First-principles data

Cu3Ag2In (C2); AM05; DOS near EF (about ±0.2 eV): 0.284 states/eV per atom
RbBiS2 (R3m); PET-OMat-S (machine-learned potential); bulk modulus: 36 GPa
hexagonal CaPtO3 (P63mc, hexagonal); DFT (PBEsol); theoretical energy band gap: 1.89 eV
orthorhombic Ti5C2N3 (Immm, orthorhombic); r2SCAN meta-GGA; E_form: -1.62 eV per atom
cubic K3SeF (Pm-3m, cubic); PBEsol+D3(BJ); atomic volume: 24.5 Å3/atom
tetragonal Sc3IrZn2 (I4/mmm, tetragonal), -1% biaxial strain in the (001) plane; BEEF-vdW; theoretical energy band gap: 0.00 eV
monoclinic AlBr2I (C2/m, monoclinic); MACE-MPA-0+D3(BJ) (machine-learned potential); E_form: -1.26 eV per atom
monoclinic C2Br3N (P21/c, monoclinic), at 1.5 GPa; r²SCAN+D3(BJ) (remark: doubtful); hole conductivity effective mass (directional harmonic mean): 2.764 m0
trigonal ordered ZrSnS2.5Se1.5 (P3m1, trigonal), at 2 GPa; HSE06+D3; theoretical minimum vertical band gap: 1.984 eV
monoclinic Se2I (C2/m, monoclinic); B1WC; theoretical minimum vertical band gap: 1.502 eV
Ag (Fm-3m); AM05; atomic volume: 16.7 Å3/atom [lab value: volume 17.05 Å³/atom (293 K, diffraction)]
LaSb2O4Cl (P4/mmm); DFT (PBEsol) (remark: without LO-TO splitting); maximum zone-center phonon frequency (no LO-TO splitting): 520 cm^-1
monoclinic Pb5Se5O (C2/m, monoclinic); GFN1-xTB (tight binding) (remark: without LO-TO splitting); maximum zone-center phonon frequency (no LO-TO splitting): 210 cm^-1
Na2AlBO4 (I-4); DFT (PBEsol) (remark: doubtful); hole conductivity effective mass (directional harmonic mean): 2.485 m0
triclinic C34H26 (P-1, triclinic), at 0.5 GPa; r²SCAN+D3(BJ); atomic volume: 9.0 Å3/atom [lab value: C34H26 (P-1) at ambient pressure: volume 10.18 Å³/atom (293 K, diffraction)]
cubic TiO (F-43m, cubic); DFT (PBEsol); E_form: -2.25 eV per atom [lab value: TiO (phase not stated): formation enthalpy -518 kJ/mol, or -2.68 eV/atom (298 K)]
monoclinic TaPCl (Cm, monoclinic); rev-vdW-DF2; atomic volume: 19.0 Å3/atom
rhombohedral MnCl3 (R-3, rhombohedral); rev-vdW-DF2+SOC; maximum local spin moment: 3.671 μ_B; maximum absolute site-resolved orbital moment m_orb: 0.002 μ_B
tetragonal ordered Zn0.5Cd0.5SiAs2 (I-4, tetragonal); DFT (PBEsol); me*: 0.07 m0
orthorhombic Al2NbVO8 (Pmma, orthorhombic), +2.4% biaxial strain in the (001) plane, other dimensions held; HSE06 hybrid DFT; average nearest-neighbour interatomic distance: 1.770 Å; shortest O–neighbor distance in the first coordination shell: 1.722 Å; maximum distance from O to its first-shell neighbors: 1.857 Å
C7H6N4O (P-1); rVV10; calculated density: 1.472 g/cm3; average nearest-neighbour interatomic distance: 1.218 Å; cell length a: 4.055 Å; cell length b: 7.983 Å; c-axis lattice parameter: 11.75 Å; mean bond length between the O site and its 2 nearest neighbours: 1.401 Å
cubic NaCaPbNbO6 (F-43m, cubic); DFT (PBEsol) (remark: without LO-TO splitting); maximum zone-center phonon frequency (no LO-TO splitting): 861 cm^-1
tetragonal Ca3Fe2O5Br2 (I4/mmm, tetragonal), on the lattice of Ca3Fe2O5Cl2; DFT (PBEsol); net spin moment: 0.52 Bohr magnetons per atom
KVSe2O8 (C2/m), on the lattice of KVS2O8; SCAN; net spin moment: 0.17 Bohr magnetons per atom
UCo2Ge2 (I4/mmm), +2.4% biaxial strain in the (001) plane; DFT (PBEsol); lowest zone-center optical phonon frequency (negative if imaginary): 94.28 cm^-1
rhombohedral Al4Zr3C6 (R-3m, rhombohedral); WC; DOS near EF (about ±0.4 eV): 0.167 states/eV per atom
rhombohedral GeSi6C3 (R3m, rhombohedral); DFT-LDA; DOS near EF (about ±0.2 eV): 0.214 states/eV per atom
tetragonal ordered Mg0.5Hg0.5GeP2 (I-4, tetragonal), +1.2% uniaxial strain along [001]; TM; me*: 0.14 m0
orthorhombic Ti4WCo (Cmmm, orthorhombic); MACE-MPA-0 (machine-learned potential); isotropic shear modulus μ (Hill approximation): 46.11 GPa; Young's modulus E in the Hill approximation: 124.7 GPa; ν (Hill average): 0.352; aggregate compressional wave velocity VP: 5.065 km/s; transverse sound velocity vt of the polycrystalline aggregate: 2.422 km/s; ΘD (elastic): 326.7 K
NiAs-type TiTe (P63/mmc, hexagonal), at 3 GPa; HSE06 hybrid DFT; atomic volume: 20.0 Å3/atom [lab value: TiTe (P63/mmc) at ambient pressure: volume 20.34 Å³/atom (diffraction)]
hexagonal AgAuAl2O4 (P-6m2, hexagonal); N12; E_form: -1.90 eV per atom
monoclinic CsCr5Se8 (C2/m, monoclinic), at 1.5 GPa; r2SCAN meta-GGA; maximum local spin moment: 3.177 μ_B